crystal; symmetry; case; method; remark; result; measured
6H-zinc sulfide; -; holes in the valence band; r²SCAN + spin-orbit coupling; -; Seebeck coefficient (1e+18 cm⁻³ doping, 300 K) 562 μV K⁻¹; -
Cu3 F8 Na1; C2/m; -; r2SCAN meta-GGA; -; "energy above the hull (EAH) 0.0 meV atom⁻¹; cohesive energy 3.67 eV/atom; density 4.37 g/cm^3"; -
Ir1 O16 Rh3 Sr8; I4̄; -; r2SCAN meta-GGA; -; "V_zz(Ir) 18.3 ×10²¹ V/m²; (V_xx − V_yy)/V_zz at the Ir site 0.00; Ir NQCC (absolute value) 360 MHz; highest-frequency Ir NQR line 180 MHz"; -
yttrium metaborate; Ibam; vanadium on the Y site; r²SCAN with HSE06 band edges; -; "trap level E_t − E_v (+1/+2) 0.38 eV; trap depth E_c − E_t (+1/+2) 6.55 eV; trap level E_t − E_v (0/+1) 1.47 eV; trap depth E_c − E_t (0/+1) 5.46 eV; trap level E_t − E_v (-1/0) 3.61 eV; trap depth E_c − E_t (-1/0) 3.32 eV"; -
Fe1 Ga1 Mn2; Imm2; -; r2SCAN meta-GGA; -; "μ_0M_s 0.21 T; DOS spin polarization at E_F -40 %"; Fe1 Ga1 Mn2 (tetragonal Heusler (D0_22-type), I4/mmm): saturation moment per atom 0.1775 μB (5 K, magnetometry)
Al2 Ca1 O6 Si1; Cc; Mn on the Al site, Wyck. 4a, frac. coords. 0.3 0.4 0.97, most defect-favoring growth limit; r²SCAN with HSE06 band edges; further charges may be stable; "formation energy (charge +4, Fermi level at VBM) -2.49 eV; formation energy (charge +3, Fermi level at VBM) -3.19 eV; formation energy (charge +2, Fermi level at VBM) -3.33 eV; formation energy (charge +1, Fermi level at VBM) -1.79 eV; formation energy (charge 0, Fermi level at VBM) 1.31 eV"; -
B2 Ir5 Mg1 Y2; P4/mbm; -; r2SCAN meta-GGA; -; "V_zz(B) 0.28 ×10²¹ V/m²; (V_xx − V_yy)/V_zz at the B site 0.50"; -
chalcopyrite zinc silicon phosphide; I4̄2d; -; r2SCAN meta-GGA; -; hole effective mass including the polaron correction 0.45 mₑ; -
iron oxyfluoride; Pmmn; -; r2SCAN meta-GGA; -; paramagnetic Curie temperature θ_p -708 K; -
germanium dioxide; Ama2; T = 600 K; r2SCAN meta-GGA; -; "single-grain lattice thermal conductivity κ_l (a axis, 100 nm grain) 2.7 W m-1 K-1; κ_L ∥ b (within one 100 nm grain) 2.3 W m-1 K-1; c-axis κ_ph within one 100 nm crystallite 4.5 W m-1 K-1"; -
Cu1 Ni1 Rh2; Pmm2; -; r²SCAN + spin-orbit coupling; -; "magnetocrystalline anisotropy constant 0.50 MJ/m³; magnetic anisotropy ΔE 0.052 meV per magnetic atom; μ₀H_a 2.4 T; κ (magnetic hardness) 1.52; theoretical (BH)_max 54 kJ/m³"; -
alpha-tin; -; -; MS2; -; lattice parameter along the a axis 6.536 Å; a = 6.48 Å (α, gray (diamond structure), 298 K)
a-Cu₀.₆₉Hf₀.₃₁; -; -; r2SCAN meta-GGA; "a learned potential made the glass; the density missed its lab check"; "Young's modulus (Y) 90.939 GPa; mean coordination by solid-angle shells 11.967; mean bond length by solid-angle shells 2.733 Å"; -
AlVTe2O8; P21/c; on the r2SCAN+rVV10 structure; G0W0 and the Bethe-Salpeter equation, for the lowest exciton, which may be dark or indirect; -; theoretical opt. band gap 3.57 eV; band gap 2.9 eV (UV-vis diffuse reflectance)
K₂Zn(H₂P₂O₇)₂·2H₂O; P1̄; H interstitial; r²SCAN with HSE06 band edges; -; "trap level E_t − E_v (-1/+1) 4.07 eV; trap depth E_c − E_t (-1/+1) 3.07 eV"; -
Mg1 Ni1 Pt2; Cmmm; -; r²SCAN + spin-orbit coupling; -; "m_L(Ni) with spins along the c direction 0.034 μ_B; m_L(Pt) with spins along the c direction 0.043 μ_B; orbital magnetic moment of nickel with spins along the b axis 0.047 μ_B; orbital magnetic moment of platinum with spins along the b axis 0.041 μ_B"; -
LaIr2P2; I4/mmm; -; r2SCAN meta-GGA; -; "Ir NQCC (absolute value) 113 MHz; highest-frequency Ir NQR line 56.4 MHz"; -
F1 H3 K1 O4 P1; P2₁/c; holes in the valence band; HSE06 + spin-orbit coupling; The holes are so heavy that they may hop rather than move in bands, which the calculation assumes; peak thermoelectric power factor per relaxation time at room temperature 7.4 ×10¹⁰ W/(m K² s); -
Bi(0001)/Ga₂O₃(100) (β-gallia structure); -; -; r²SCAN+rVV10; -; separation between the metal and substrate slabs 2.96 Å; -
Au4 Pd4 Ta1; I4/mmm; -; r2SCAN meta-GGA; -; "V_zz(Au) 7.08 ×10²¹ V/m²; (V_xx − V_yy)/V_zz at the Au site 0.36; Au NQCC (absolute value) 93.7 MHz; highest-frequency Au NQR line 47.8 MHz"; -
strontium hexafluorozirconate; Cmme; Ta on the Zr site, at the allowed chemical potentials that minimize its formation energy; r²SCAN with HSE06 band edges; -; "formation energy (charge +1, Fermi level at VBM) -5.69 eV; formation energy (charge 0, Fermi level at VBM) 1.09 eV; formation energy (charge -1, Fermi level at VBM) 9.15 eV"; -
Pd(SO4)2; C2/m; holes; HSE06 + spin-orbit coupling; The holes are so heavy that they may hop rather than move in bands, which the calculation assumes; "peak thermoelectric power factor per relaxation time at room temperature 12 ×10¹⁰ W/(m K² s); peak thermoelectric power factor per relaxation time at 600 K 20 ×10¹⁰ W/(m K² s); peak thermoelectric power factor per relaxation time at 900 K 24 ×10¹⁰ W/(m K² s)"; -
half-Heusler TiPtSn; -; -; PBE0; -; E_form -0.99 eV/atom; -
Ni2 O7 Sc2; Fd3̄m; holes in the valence band; HSE06 + spin-orbit coupling; -; "Seebeck coefficient (1e+18 cm⁻³ doping, 600 K) 787 μV K⁻¹; Seebeck coefficient (1e+19 cm⁻³ doping, 600 K) 589 μV K⁻¹; Seebeck coefficient (1e+20 cm⁻³ doping, 600 K) 391 μV K⁻¹; Seebeck coefficient (1e+21 cm⁻³ doping, 600 K) 200 μV K⁻¹"; -
monoclinic double perovskite La₂CoFeO₆; -; -; r²SCAN+U; -; "site-projected magnetic moment of Co 0.23 μ_B; site-projected magnetic moment of Fe 3.91 μ_B"; -
La4IrAg2; C2/m; -; r2SCAN meta-GGA; -; theoretical electronic band gap 0.00 eV; -
Au5 Cu4 Mn1; P4/mmm; -; r²SCAN + spin-orbit coupling; -; "m_L(Mn) with spins along the c direction 0.002 μ_B; orbital moment per Mn atom (M ∥ a) -0.006 μ_B"; -
iron antimonate; Cmmm; -; r²SCAN + spin-orbit coupling; -; "m_L(Fe) with the spin axis along [1 0.03 0] 0.015 μ_B; m_L(Fe) with spins along the c direction 0.015 μ_B"; -
Fe3 Pt4 V2; C2/m; -; r²SCAN + spin-orbit coupling; -; "magnetocrystalline anisotropy constant 0.93 MJ/m³; magnetic anisotropy ΔE 0.15 meV per magnetic atom; μ₀H_a 4.2 T; κ (magnetic hardness) 1.93; theoretical (BH)_max 62 kJ/m³"; -
VWAl; Cmcm; -; r2SCAN meta-GGA; -; energy above the hull (EAH) 91 meV atom⁻¹; -
WMoO6; Amm2; Cl on O's site, site 4e at 0.5 0.24 0.34, in the growth that favours it most; r²SCAN with HSE06 band edges; further charges may be stable; formation energy with the Fermi level at midgap 0.41 eV; -
Au1 Ga1 Sr1; Imm2; -; r2SCAN meta-GGA; -; "V_zz(Au) 32.9 ×10²¹ V/m²; (V_xx − V_yy)/V_zz at the Au site 0.08; Au NQCC (absolute value) 436 MHz; highest-frequency Au NQR line 218 MHz"; -